Compound, Space group, System, Method, Remark, Result, observed
α-aluminium sulphide, P6_1, under biaxial strain of +1% in the (0001) plane, PBE, -, calculated band gap 3.11 eV, unstrained Al2S3 (P61): band gap = 4.1 eV
HfVS4, P-6m2, ferromagnetic order, PBE+D3(BJ), -, volume 18.9 Å³/atom, -
SnS, -, "sheet, on the lattice of SnSe", r²SCAN, -, calculated band gap 1.99 eV, -
RbLiGe2Cl6, P4/mmm, at 3 GPa, BLYP, -, electron effective mass 0.12 m_e, -
cubic BZO, -, "(001) biaxial strain, ε∥ = +4.5%, ε⊥ = 0", rigid-ion Morse (force field), without LO-TO splitting, highest zone-center phonon 791 cm-1, "unstrained BaZrO3 (cubic perovskite, Pm-3m): highest zone-centre phonon = 520 cm⁻¹ (ceramic, IR spectroscopy)"
tin(IV) sulfide, -, sheet, PET-MAD-S 1.6 (machine-learned potential), without LO-TO splitting, highest zone-center phonon 367 cm-1, -
PbCd2SSe2, P-3m1, under biaxial strain of +3.6% in the (0001) plane, PET-MAD-S 1.6 (machine-learned potential), -, volume 24.9 Å³/atom, -
TiTa2NbC4, R3m, under biaxial strain of +1% in the (0001) plane, PBEsol, -, strain normal to the (0001) plane -0.667 %, -
Mn2NiGaN, P4/mmm, -, SevenNet-l3i5 (machine-learned potential), -, elastic constant C44 32.75 GPa, -
ZrPd, Pm-3m, cell parameters taken from TiPd, r²SCAN, -, mean distance to the nearest neighbour 2.736 Å; mean distance from the Zr site to its 8 nearest neighbours 2.736 Å, -
ordered Cd0.5Hg0.5S, Cm, +1% strain applied along the [100] axis, PBEsol, doubtful: the gap is so narrow that the bands may be inverted, hole mass (harmonic mean over directions) 0.103 m_e, -
Cs2AuCuO2, C2/m, -, SevenNet-0 (machine-learned potential), -, volume 29.2 Å³/atom, -
wurtzite boron monophosphide, -, under biaxial strain of -0.5% in the (0001) plane, RPBE, -, calculated smallest direct gap 2.781 eV, "BP (F-43m): smallest direct gap = 4.25 eV (film, photo- and electroreflectance)"
ordered Mg0.25Zn0.75O, Pm, shear strain of +1.5% between the [001] and [100] directions, LDA+U, -, energy relative to the unstrained cell 0.333 meV/atom; shear stress 0.609 GPa, -
SiTi, Fm-3m, under biaxial strain of -1.5% in the (001) plane, PBE, -, volume 16.1 Å³/atom, -
tantalum(V) oxide, Pmmn, under biaxial strain of -0.5% in the (010) plane, PBE, -, longest distance from Ta to its first shell of neighbours 2.232 Å; strain normal to the (010) plane 0.426 %, -